DFT results

Formula & Symmetry & Case & Functional & Average volume per atom [Å^3/atom] & experiment \\
\hline
post-perovskite MgGeO$_{3}$ & Cmcm, no. 63 & +1% biaxial strain in the (010) plane & DFT-r2SCAN & 9.2 & unstrained MgGeO3 (C2/c): volume 10.88 Å³/atom (293 K, diffraction) \\
wurtzite-kesterite Ag$_{2}$ZnSnS$_{4}$ & - & +0.75% biaxial strain in the (001) plane & PET-MAD-S 1.6 (machine-learned potential) & 23.2 & - \\
BaPdSiGe2 & I4mm & +1% biaxial strain in the (100) plane & DFT-HSE06 & 21.1 & - \\
tetragonal Y$_{3}$Sc$_{2}$Ga$_{2}$N$_{7}$ (yttrium scandium gallium nitride) & I4/mmm, no. 139 & - & SevenNet-l3i5 (machine-learned potential) & 12.8 & - \\
orthorhombic WAlS$_{4}$ (tungsten aluminum sulfide) & Cmmm, no. 65 & - & DFT-HSE06 & 18.9 & - \\
tetragonal Hf-Ni compound Hf$_{2}$Ni & I4/mcm, no. 140 & - & DFT (LDA) & 16.6 & volume 17.95 Å³/atom (diffraction) \\
rhombohedral GeBi$_{2}$SeTe$_{3}$ & R3m, no. 160 & +3.6% biaxial strain in the (11-20) plane & r2SCAN+rVV10 & 32.9 & - \\
orthorhombic BaAu$_{2}$PbTe$_{4}$ (barium gold lead telluride) & I222, no. 23 & - & PET-MAD-S 1.6 (machine-learned potential) & 34.9 & - \\
monoclinic Cd$_{3}$InGa$_{2}$P$_{3}$Se$_{3}$ & Cm, no. 8 & - & PET-OMAD-S (machine-learned potential) & 24.6 & - \\
tetragonal BeZnGe$_{2}$As$_{4}$ & I$\bar{4}$, no. 82 & -0.5% uniaxial strain along [110] & DFT-PBEsol & 20.9 & - \\
tetragonal scheelite BiVO$_{4}$ & - & - & PET-OMat-S+D3(BJ) (machine-learned potential) & 12.9 & BiVO4 (Pbcn): volume 13.51 Å³/atom (diffraction) \\
monoclinic SO$_{3}$ & P2$_{1}$/c, no. 14 & +3% biaxial strain in the (010) plane & rVV10 & 14.0 & unstrained SO3 (P21/c): volume 13.78 Å³/atom (diffraction) \\
orthorhombic Cs$_{5}$ClI$_{4}$ & Immm, no. 71 & - & DFT-HSE06 & 56.4 & - \\
hexagonal Hf-Zn-Ni-Al compound HfZnNiAl & P6$_{3}$mc, no. 186 & - & SOGGA & 14.8 & - \\
B2 CoAl & Pm-3m & - & EAM (force field) & 13.1 & - \\
trigonal Sn$_{3}$SeS$_{5}$ & P3m1, no. 156 & +1.5% biaxial strain in the (0001) plane & r2SCAN+D3(BJ) & 24.0 & - \\
tetragonal CaZrSb (calcium zirconium antimonide) & P4/nmm, no. 129 & - & PET-OMat-S (machine-learned potential) & 26.9 & - \\
trigonal InAlPAs & P3m1, no. 156 & -1.5% uniaxial strain along [1-100] & PET-OMat-S (machine-learned potential) & 24.7 & - \\
HfNbV2N4 & P3m1 & - & r2SCAN+rVV10 & 9.8 & - \\
orthorhombic Ga$_{2}$Al$_{2}$PSb$_{3}$ & Fmm2, no. 42 & - & WC & 26.5 & - \\
cubic Cs$_{2}$LiSb (cesium lithium antimonide) & F$\bar{4}$3m, no. 216 & - & DFT-r2SCAN & 39.2 & - \\
Li2BaSe2 & P-3m1 & - & DFT (LDA) & 23.9 & - \\
HgF & I4/mmm & at 4 GPa & r2SCAN+D3(BJ) & 16.7 & HgF (I4/mmm) at ambient pressure: volume 18.25 Å³/atom (diffraction) \\
orthorhombic Nb-Rh compound NbRh$_{5}$ & Cmmm, no. 65 & - & DFT-PBEsol & 14.0 & - \\